{"compound": "Hf5ZrNi3Pt3Ge6", "space_group": "Pmm2", "method": "DFT (r2SCAN)", "V/N [Å3/atom]": 18}
{"compound": "zinc-blende Si0.5Ge0.5", "space_group": "F-43m", "method": "SCAN", "V/N [Å3/atom]": 21}
{"compound": "InAl5As6", "space_group": "Pmm2", "method": "DFT (r2SCAN)", "V/N [Å3/atom]": 24}
{"compound": "ordered Ge0.8Si0.2", "space_group": "C2/m", "method": "DFT-PBE", "V/N [Å3/atom]": 23}
{"compound": "AuCo2NiSn4", "space_group": "P2/m", "method": "DFT-PBEsol", "V/N [Å3/atom]": 18}
{"compound": "alpha-Zr", "space_group": "P63/mmc", "method": "revPBE", "V/N [Å3/atom]": 24, "measured": "volume 23.28 Å³/atom (diffraction)"}
{"compound": "α-cristobalite GeO2", "space_group": "P4_12_12", "method": "DFT-PBEsol", "V/N [Å3/atom]": 15, "measured": "GeO2 (P42/mnm): volume 9.21 Å³/atom (diffraction)"}
{"compound": "AuAg3", "space_group": "P63/mmc", "method": "MACE-MPA-0 (machine-learned potential)", "V/N [Å3/atom]": 18}
{"compound": "H4AsF", "space_group": "Cmc21", "method": "PBE+D3(BJ)", "V/N [Å3/atom]": 25}
{"compound": "ordered Mg0.5Cd0.5Se", "space_group": "I-42d", "method": "PBE+D3", "V/N [Å3/atom]": 28}
{"compound": "GeF2", "space_group": "P41212", "method": "DFT-PBE", "V/N [Å3/atom]": 19, "measured": "GeF2 (P212121): volume 16.73 Å³/atom (diffraction)"}
{"compound": "SnSi4Ge2C3", "space_group": "Cm", "method": "DFT-PBE", "V/N [Å3/atom]": 15}
{"compound": "Al3NPAs", "space_group": "P3m1", "method": "DFT-PBEsol", "V/N [Å3/atom]": 18}
{"compound": "Ti2NbN3", "space_group": "I4/mmm", "method": "PET-OMat-S (machine-learned potential)", "V/N [Å3/atom]": 10}
{"compound": "CsCl-type LiAg", "space_group": "Pm-3m", "method": "DFT-PBE", "V/N [Å3/atom]": 16, "measured": "volume 15.90 Å³/atom (diffraction)"}
{"compound": "CdHgZn2Se3S", "space_group": "Pm", "method": "Stillinger-Weber (force field)", "V/N [Å3/atom]": 24}
{"compound": "Al7GaP2As6", "space_group": "Imm2", "method": "GFN1-xTB (tight binding)", "V/N [Å3/atom]": 22}
{"compound": "ordered AlP0.2As0.8", "space_group": "R3m", "method": "DFT-PBE", "V/N [Å3/atom]": 23}
{"compound": "ordered Al0.5Ga1.5O3", "space_group": "R3", "method": "MACE-MPA-0 (machine-learned potential)", "V/N [Å3/atom]": 10}
{"compound": "Si8GeCSn6", "space_group": "Amm2", "method": "PET-MAD-S 1.6 (machine-learned potential)", "V/N [Å3/atom]": 24}
{"compound": "Ti2TaPd3Ge3", "space_group": "Amm2", "method": "PET-OMat-S (machine-learned potential)", "V/N [Å3/atom]": 16}
{"compound": "NbSnS3Se", "space_group": "Cm", "method": "r2SCAN+D3(BJ)", "V/N [Å3/atom]": 23}
{"compound": "Hf3AlC", "space_group": "Cmcm", "method": "DFT (r2SCAN)", "V/N [Å3/atom]": 17}
{"compound": "Mg6AlSn", "space_group": "P-6m2", "method": "PET-MAD-S 1.6 (machine-learned potential)", "V/N [Å3/atom]": 21}